W2MoSnC4 (space group P3m1); r2SCAN; volume 13.2 Å³/atom
monoclinic hafnium zirconate (HfZrO4) (space group Pc, monoclinic), biaxial ε∥ = -1%, (001) plane; PET-OMat-S+D3(BJ) (machine-learned potential); volume 11.1 Å³/atom
monoclinic zirconium niobium vanadium nitride (ZrNbVN3) (space group Cm, monoclinic); r2SCAN; volume 10.6 Å³/atom
scheelite LuNbO4 (space group I41/a); PET-MAD-S 1.6 (machine-learned potential); volume 11.8 Å³/atom
tetragonal tripotassium vanadate (K3VO4) (space group I-42m, tetragonal); r2SCAN; volume 20.1 Å³/atom; vs experimental value: volume = 17.82 Å³/atom (diffraction)
monoclinic Zn2Sn2BiP2As (space group C2, monoclinic); LDA; volume 24.7 Å³/atom
Zr2Co (space group I4/mcm); r2SCAN; volume 18.4 Å³/atom; vs experimental value: volume = 18.62 Å³/atom (diffraction)
Mo4ZrN4 (space group I4/m); PBEsol; volume 10.9 Å³/atom
tetragonal copper aluminum tin selenide (CuAlSnSe4) (space group I-4, tetragonal), biaxial ε∥ = +1%, (001) plane; PET-OMAD-S (machine-learned potential); volume 24.5 Å³/atom
full-Heusler Ba2AuSb, biaxial ε∥ = +4.5%, (001) plane; PET-OMat-S+D3(BJ) (machine-learned potential); volume 36.7 Å³/atom
rhombohedral Ge2Si3 (space group R3m, rhombohedral); PBEsol; volume 21.0 Å³/atom
tetragonal Mg2CuAu4 intermetallic (space group I4/mmm, tetragonal); PET-OMat-S (machine-learned potential); volume 18.2 Å³/atom
rock-salt gallium(III) nitride (space group Fm-3m, cubic), +2% strain applied along the [001] axis; GFN1-xTB (tight binding); volume 11.1 Å³/atom; vs experimental value: unstrained GaN (P63mc): volume = 11.52 Å³/atom (diffraction)
rhombohedral In2Ga3P4As (space group R3m, rhombohedral); HSE12s; volume 22.9 Å³/atom
Lu2Se3 (space group P21/m); PBEsol; volume 24.0 Å³/atom
orthorhombic zirconium molybdenum platinum silicide (Zr3MoPt2Si3) (space group Amm2, orthorhombic); r2SCAN; volume 16.5 Å³/atom
orthorhombic cadmium lead selenide (Cd3PbSe4) (space group Pmmm, orthorhombic); PET-OMat-S (machine-learned potential); volume 25.3 Å³/atom
2H-tin(IV) sulfide (space group P-3m1, trigonal); r2SCAN+D3(BJ); volume 23.0 Å³/atom
tetragonal TiMoCu intermetallic (space group P4/nmm, tetragonal); TM; volume 14.4 Å³/atom
LiAu2Sn (space group Fm-3m); PET-OMat-S (machine-learned potential); volume 18.8 Å³/atom
Ga2AlSbTe3 (space group Cm); LDA; volume 29.6 Å³/atom
hexagonal AgCu2Al intermetallic (space group P-6m2, hexagonal); LDA; volume 13.2 Å³/atom
cotunnite-type PbBr2 (space group Pnma), at 2 GPa; PET-OMAD-S (machine-learned potential); volume 27.8 Å³/atom; vs experimental value: PbBr2 (Pnma) at ambient pressure: volume = 30.34 Å³/atom (diffraction)
D022-Mn3Ga (space group I4/mmm), -1% uniaxial strain along [001]; r2SCAN+rVV10; volume 13.1 Å³/atom